Task: estimate the HSE06 result for Ge3Si7 [R3m] (+1.5% biaxial strain in the (0001) plane).
Answer: a-axis lattice constant 3.953 Å, unit-cell parameter c 47.41 Å, calculated density 3.219 g/cm^3, average nearest-neighbor distance 2.377 Å, shortest Si–X distance (X in the first shell) 2.349 Å and longest Si–X distance (X = first-shell neighbor) 2.416 Å

Task: estimate the r2SCAN result for LiAuAs2 [C2/m, #12] (remark: doubtful).
Answer: a-axis lattice constant 9.317 Å

In the lab, unstrained CuPS3 (P42/mnm) shows a = 5.256, c = 15.066 Å (X-ray diffraction).
Q: What does r2SCAN give for CuPS3 [P42/mnm, #136] (uniaxially strained by +3.6% along [001])?
A: The a-axis lattice constant is 5.218 Å, the unit-cell parameter c is 15.44 Å, the calculated density is 3.013 g/cm^3, the average nearest-neighbor distance is 2.101 Å, the shortest S–X distance (X in the first shell) is 2.027 Å and the longest S–X distance (X = first-shell neighbor) is 2.295 Å.

Q: What does r2SCAN give for Ti2SiGe3 [C2, #5]?
A: The a-axis lattice constant is 4.970 Å, the b lattice parameter is 8.520 Å, the unit-cell parameter c is 5.004 Å, the calculated density is 6.162 g/cm^3, the average nearest-neighbor distance is 2.597 Å and the conventional unit cell angle β is 119.6 deg.